Mg6SbPAs2 in Fmm2 was studied in DFT-PBEsol, where its electron effective mass equals 0.17 mₑ.

Ca4TeSe3 in Pm-3m was studied in DFT (LDA), where its elastic Debye temperature θD equals 324.8 K.

Within SCAN, InGaSe2 in R3m is found to have a theoretical lowest direct bandgap of 0.619 eV.

Within DFT-PBEsol, Ga substituting for Si (site 1 of 3) in 6H-SiC in P63mc (1 in 24) (remark: doubtful) is found to have a mean distance between the dopant and its 4 nearest neighbours of 1.990 Å.

A Te_Hf⁰ center in HfMoSe3Te in P3m1 (24 atoms per supercell, pure elements as reference) was studied in MACE-MPA-0 (machine-learned potential) (remark: doubtful: it includes the strain energy of another functional's geometry), where its energy of formation equals 3.85 eV.

Within DFT-PBE, KLaTi2O6 in I-42m (remark: doubtful) is found to have a hole effective mass (harmonic mean over directions) of 1.232 mₑ.

Within RPBE, a (001) film of manganese sulfide (~12 Å thick, outermost Mn replaced by Cd) is found to have a magnetization M of 1.27 μ_B/atom.

Within DFT-PBEsol, a P_C center in Ta2W3CN4 in P-6m2 (sublattice concentration 1/4) is found to have a lattice parameter a of 2.919 Å, a lattice constant c of 14.43 Å, a mean distance between the dopant and its 6 nearest neighbours of 2.327 Å and a relative variation of the volume per atom of 1.938 %.

Within vdW-DF2, the (1 0 0) facet of GaAl4Sb5 in Imm2 (6.5 Å thin film) is found to have an ionisation energy of 4.88 eV.

The (11-20) facet of RuIr in P-6m2 (8.1 Å thin film) was studied in DFT (LDA), where its electronic DOS in a window of about ±0.2 eV centered on the Fermi energy equals 1.530 states/eV per atom.

Within PBE0@PBE, the (11-20) surface of CuPt-ordered Ga2PAs in R3m (3.9 Å film) is found to have a conduction band minimum below the vacuum level of 3.12 eV.

Within DFT-PBEsol, Pd4SiGe3 in Pm is found to have a mass density of 8.986 g/cm^3, an average nearest-neighbour interatomic distance of 2.470 Å, a lattice parameter a of 5.687 Å, a unit-cell parameter b of 3.528 Å, a lattice constant c of 6.186 Å and an interaxial angle β in the conventional cell of 90.03 °.

The (1 1 0) facet of 3C-aluminum nitride (10.8 Å thin film) was studied in RPBE, where its conduction band minimum below the vacuum level equals 2.93 eV. Measurements on AlN (phase not stated) find an electron affinity of 1.9 eV (clean surface, approximate).

Within DFT-r2SCAN, a N_C center (4-fold site) in WSiC2 in P63mc (sublattice concentration 1/16) (remark: doubtful: it includes the strain energy of another functional's geometry) is found to have a ΔE_sub of -1.48 eV.

Within DFT (LDA), a sheet of romarchite (tin monoxide) (4 monolayers) is found to have a conduction band minimum below the vacuum level of 4.21 eV. Experimentally, SnO (P4/nmm) has an electron affinity of 3.8 eV (printed film about 4 nm thick, UPS).

The (10-10) facet of W2Ta in P-3m1 (11.8 Å thin film) was studied in DFT-PBE, where its surface energy σ equals 3.37 J/m^2.

Within DFT-PBEsol, a Ti_Hf⁰ center in HfZr2TiN4 in I4/mmm (32-atom host supercell) is found to have an avg. 1NN radial relaxation around the defect (+ outward, − inward) of -0.015 Å and a maximum host-atom displacement Δr_max of 0.028 Å.

The (111) surface of YTh3 in Pm-3m (5.7 Å film) was studied in r2SCAN+D3(BJ), where its work function equals 3.56 eV.

dihafnium silicide in I4/mcm was studied in revPBE (remark: doubtful: it includes the strain energy of another functional's geometry), where its formation enthalpy equals -0.68 eV per atom. When it is measured, the formation enthalpy is -190 kJ/mol (298 K).

Within DFT (LDA), magnesium metagermanate in C2/m (remark: doubtful) is found to have a hole effective mass (harmonic mean over directions) of 3.134 mₑ.

The (0 1 0) facet of orthorhombic nickel germanide (6.9 Å thin film) was studied in r2SCAN+rVV10, where its electronic DOS in a window of about ±0.2 eV centered on the Fermi energy equals 0.469 states/eV per atom.

The (11-20) facet of CuPt-type InAlP2 (6.1 Å thin film) was studied in WC, where its ionisation energy equals 5.60 eV.

A sheet of bismuth telluroiodide in P3m1 (3 monolayers) was studied in DFT (LDA), where its theoretical energy band gap equals 0.75 eV. In the lab, bulk BiTeI (P3m1) shows an optical gap of 0.45 eV (295 K, indirect edge, includes participating phonon energy, absorption edge).

The (1 1 0) facet of YCu in Pm-3m (7.4 Å thin film) was studied in DFT-PBE, where its average nearest-neighbour interatomic distance equals 2.927 Å, its geometric slab thickness excluding atomic radii equals 4.917 Å and its smallest interatomic separation equals 2.843 Å.

The (1 0 0) facet of HfCoNiSi2 in I-4m2 (7.4 Å thin film) was studied in AM05 (remark: doubtful: it includes the strain energy of another functional's geometry), where its surface energy σ equals 2.74 J/m^2.

The (0 1 0) facet of In2GaAs3 in Imm2 (12.6 Å thin film) was studied in DFT (LDA), where its ionisation energy equals 4.83 eV.

The (100) surface of CaPd2Si2 in I4/mmm (8.3 Å film) was studied in DFT-PBEsol, where its surface energy σ equals 1.34 J/m^2.

The (1 1 0) facet of Ba3ZnP2S in P4/mmm (9.9 Å thin film) was studied in DFT-PBE, where its theoretical lowest direct bandgap equals 0.538 eV.

Within DFT-PBEsol, Li2TaNbO6 in R3 is found to have a theoretical largest Eg near the Fermi energy of 3.455 eV and a theoretical HOMO-LUMO gap of 3.455 eV.

Within PBE+D4, B2 rubidium iodide (remark: doubtful: it includes the strain energy of another functional's geometry) is found to have a formation enthalpy of -1.68 eV per atom. Measurements on RbI (Fm-3m) find a formation enthalpy of -330 kJ/mol (298 K, thermochemical table).

TiBrCl in P4/nmm was studied in DFT-PBE, where its volume equals 22.6 A^3/atom.

Within rev-vdW-DF2, a sheet of TiZrSnS6 is found to have an ionisation energy of 6.50 eV.